Simulation summary

HSE03 predicts that triclinic KAgHgS2 [P1, no. 1] has a computed energy gap of 1.34 eV.
LDA predicts that tetragonal NbV3 [P4/nmm, no. 129] (fixed HfV3 cell) has a computed energy gap of 0.00 eV.
PBEsol predicts that monoclinic CaNb2S6 [C2/m, no. 12] (-2% [100] uniaxial strain) has a computed energy gap of 0.78 eV.
r²SCAN gives orthorhombic LaNi2AsN [Cmcm, no. 63] (+3% shear deformation between [001] and [010]) a computed energy gap of 0.00 eV. When unstrained LaNi2AsN (Cmcm) is measured, the band gap is 0 eV (metallic, no gap).